DFT results

crystal	space group	case	theory	remark	result	experiment
NiZr6Te2	P-62m, no. 189	-	SevenNet-0 (machine-learned potential)	-	V/N 21.4 Å3/atom	-
TiO2	C2/c, no. 15	-	PET-MAD-S 1.6 (machine-learned potential)	-	bulk elastic modulus 33 GPa	TiO2 (rutile, P42/mnm): bulk modulus = 215 GPa
NbHfN2	C2/m, no. 12	using the HfZrN2 cell parameters	r2SCAN	-	DOS within ~0.2 eV of E_F 0.204 states/eV per atom	-
beta-Mg3As2	P-3m1	-1% biaxial strain in the (10-10) plane	PET-MAD-S 1.6+D3(BJ) (machine-learned potential)	-	V/N 20.4 Å3/atom	unstrained Mg3As2 (Pn-3m): volume = 22.70 Å³/atom (diffraction)
TiSi2O6	C2, no. 5	-	rVV10	-	calculated lowest direct bandgap 4.264 eV	-
VTaSc2O8	I-4, no. 82	-	vdW-DF2	doubtful: it includes the strain energy of another functional's geometry	formation enthalpy -3.34 eV atom⁻¹	-
Pb3Y	Pm-3m, no. 221	-	r2SCAN	doubtful	DOS within ~0.2 eV of E_F 0.558 states/eV per atom; average v_F 6.868 10⁵ m/s	-
ordered In0.5Al0.5N	P3m1, no. 156	(0001) in-plane biaxial strain of +2%, no out-of-plane cell relaxation	LDA	-	E_strain 11.68 meV/atom; ⟨σ_∥⟩ (tension positive) 7.063 GPa	-
Mg3ScGaO6	R3m	+2.25% shear strain between [1-100] and [0001]	LDA	-	calculated energy gap 2.72 eV	-
SnMn3	P6_3/mmc, no. 194	FM ordering	r2SCAN	-	DOS within ~0.2 eV of E_F 0.852 states/eV per atom; spin polarization P close to the Fermi level -30.95 %; largest single-site spin moment (m_max) 2.911 Bohr magnetons	SnMn3 (hexagonal, AB-stacked breathing kagome, P63/mmc): ordered moment = 3 μB (for Mn, neutron diffraction)
ZnCd2CaO4	P3m1, no. 156	-	PBEsol	doubtful: it includes the strain energy of another functional's geometry	formation enthalpy -1.63 eV atom⁻¹	-
TiHf2NbO8	Cmm2	+1.5% shear strain between [001] and [100]	LDA	-	net spin moment 0.07 μB per atom	-